DFT results

| Formula | Symmetry | Method | Remark | Result | lab value |
|---|---|---|---|---|---|
| hcp Ni | P63/mmc | LDA | - | spin polarisation of the electronic states near the Fermi level -83.06 %; maximum spin magnetic moment on a single atom 0.626 μB | Ni (Fm-3m): ordered moment 0.6 μB (for Ni, reduced to saturation at 0 K) |
| Ba2FeSnO6 | Cmmm, no. 65 | PBEsol | doubtful | spin polarisation of the electronic states near the Fermi level -17.72 % | - |